Calculated properties

1. ScInAl2N4 [I-4]: hybrid DFT (HSE06) theoretical band gap E_g 3.75 eV
2. ScTaO4 [C2/c], (001) plane strained biaxially by -3.6%: AM05 theoretical band gap E_g 3.72 eV
3. K2BiOF5 [I4mm]: hybrid DFT (HSE06) theoretical band gap E_g 3.97 eV
4. epsilon-InSe: DFT (LDA) theoretical band gap E_g 0.18 eV [measured: band gap = 1.31 eV (4 K, near-band-edge photoluminescence peak)]
5. Cd3HgSTe3 [P3m1]: DFT (r2SCAN) theoretical band gap E_g 0.25 eV
6. rhombohedral LaFeO3 [R-3c], external pressure of 5 GPa: hybrid DFT (HSE06) (remark: doubtful) theoretical band gap E_g 1.68 eV
7. β-Y2Si2O7 [C2/m], (100) plane strained biaxially by +0.75%: M05-2X theoretical band gap E_g 9.56 eV
8. Li2TeS3 [Cc]: hybrid DFT (HSE06) theoretical band gap E_g 2.04 eV [measured: Li2TeS3 (P21/c): optical gap = 1.95 eV (at an unstated temperature, from the optical absorption spectrum)]
9. zincblende GaSb [F-43m]: rMGGAC (remark: doubtful: the run may have ended in a false, metastable or unconverged electronic or spin state) theoretical band gap E_g 1.53 eV [measured: band gap = 0.7 eV (zincblende, 300 K)]
10. PtAgCuAl [P42/mmc]: DFT-PBEsol theoretical band gap E_g 0.00 eV
11. CuAl7 [Pmmm], in the AgAl7 lattice: hybrid DFT (HSE06) theoretical band gap E_g 0.00 eV
12. KAuF6 [R-3], in the RbAuF6 lattice: r2SCAN+D3(BJ)-ATM theoretical band gap E_g 2.81 eV